At the HISS+SOC level, barium selenate (BaSeO₄) (I4₁/amd, No. 141) shows a theoretical smallest direct gap of 7.025 eV.
According to r2SCAN+D3(BJ), carbon dioxide phase I (remark: doubtful: two programs disagree under rVV10) has a volume of 13.8 Å³ per atom. Measurements on it find a volume of 14.82 Å³/atom (150 K, diffraction).
According to LDA, ScTiCu₄In₂ (P4/mmm, No. 123) has a density of states within about 0.2 eV of the Fermi level of 0.322 states/eV per atom.
At the mTASK level, Re2SSeTe2 (P3m1) (remark: doubtful) shows a magnetic moment of 0.29 μB per atom.
At the r2SCAN level, CaRhP (P6̄m2, No. 187) shows a formation energy of -1.08 eV per atom.
At the PBEsol level, Mg2Cd3S5 (R3m) (+1.5% biaxial strain in the (0001) plane) (remark: without LO-TO splitting) shows a highest zone-center phonon of 376 cm⁻¹.
At the optB88-vdW level, BaMg2SeS2 (Immm) (-1.5% uniaxial strain along [001]) shows a theoretical smallest direct gap of 1.944 eV.
According to r2SCAN, La₃RuSb (Pm3̄m, No. 221) has a density of 6.669 g/cm³, a mean distance to the nearest neighbour of 2.935 Å, a lattice constant a of 5.420 Å and a mean distance from the Ru site to its 6 nearest neighbours of 2.710 Å.
At the PBEsol level, Y₂Pt₃CuAl₂ (P3m1, No. 156) shows a volume of 18.0 Å³ per atom.
According to r2SCAN, YHTeSe (Pm, No. 6) (remark: doubtful: it includes the strain energy of another functional's geometry) has a formation energy of -1.15 eV per atom.
At the PBEsol level, VNb₄ (R3̄m, No. 166) (fixed VMo₄ cell) shows a resistivity times mean free path, ρλ (along c) of 4.171 10⁻¹⁶ Ω m².
According to HSE06, BaScTe₃ (C2/m, No. 12) has a theoretical band gap of 1.49 eV.